DFT results

[PET-MAD-S 1.6 (machine-learned potential)] Mg4PbS5 (space group No. 139): softest optical mode frequency at q = 0 (negative if unstable) = 57.53 cm^-1
[DFT (PBEsol)] Ba2BiNbO6 (space group Pmm2): formation enthalpy = -2.46 eV per atom
[DFT (LDA)] BaSrTi2O6 (space group P4mm): calculated direct band gap = 2.137 eV; vs experiment: BaSrTi2O6 (alloy, Pm-3m): smallest direct gap = 3.96 eV (film, optical transmittance)
[PET-OMat-S+D3(BJ) (machine-learned potential)] MgRbCsSe2 (space group No. 115): bulk modulus K = 25 GPa
[PBE+SOC] SnCu (space group No. 166): average volume per atom = 19.4 A^3/atom; vs experiment: SnCu (P63/mmc): volume = 19.33 Å³/atom (diffraction)
[rSCAN] high-temperature tetragonal NbPO5, started as P4/n (remark: doubtful: it includes the strain energy of another functional's geometry): formation enthalpy = -2.76 eV per atom
[HSEsol] In2GaN3 (space group Imm2): calculated bandgap energy = 1.00 eV
[PET-MAD-S 1.6 (machine-learned potential)] Hf2Sr2O5Te (space group No. 97), at 6 GPa: average volume per atom = 15.8 A^3/atom
[hybrid DFT (HSE06)] SnS2, sheet: calculated direct band gap = 2.666 eV
[MACE-MPA-0 (machine-learned potential)] TiHfCN (space group P4/mmm), +2.25% biaxial strain in the (001) plane, other dimensions held: total energy per atom referenced to zero strain = 23.01 meV atom⁻¹, avg. in-plane stress (+ = tension) = 14.03 GPa
[DFT (r2SCAN)] Sn2GeP4 (space group No. 11) (remark: doubtful): formation enthalpy = 0.25 eV per atom
[SevenNet-0 (machine-learned potential)] TiZr2HfO8 (space group No. 82): formation enthalpy = -3.33 eV per atom